DFT results

Task: estimate the DFT-PBEsol result for hexagonal NbTiC$_2$ (P6$_3$/mmc, no. 194).
Answer: mean atomic volume 10.4 Å³/atom

Q: What does r²SCAN+rVV10 give for hexagonal AgCsTe (P$\bar{6}$m2, no. 187)?
A: The mean atomic volume is 36.6 Å³/atom.

Task: estimate the DFT (r2SCAN) result for ZnS3 (Fdd2).
Answer: mean atomic volume 20.9 Å³/atom

Q: What does DFT (r2SCAN) give for scheelite-type ReAgO$_4$?
A: The mean atomic volume is 13.9 Å³/atom.
As measured, ReAgO4 (I41/a) has a volume of 14.18 Å³/atom (297 K, diffraction).

Task: estimate the r²SCAN+rVV10 result for Cu3P (P63/mmc).
Answer: mean atomic volume 12.3 Å³/atom
In the lab, Cu3P (P63cm) shows a volume of 12.61 Å³/atom (diffraction).

Q: What does r²SCAN+rVV10 give for shandite Sn$_2$Ni$_3$S$_2$?
A: The mean atomic volume is 16.0 Å³/atom.
Experiment gives it a volume of 16.19 Å³/atom (diffraction).

Task: estimate the r²SCAN+rVV10 result for Rb2NaBiCl6 (Fm-3m).
Answer: mean atomic volume 30.5 Å³/atom

Task: estimate the r²SCAN+rVV10 result for orthorhombic TiLiCsSe$_3$ (Cmcm, no. 63) (non-spin-polarized).
Answer: mean atomic volume 25.1 Å³/atom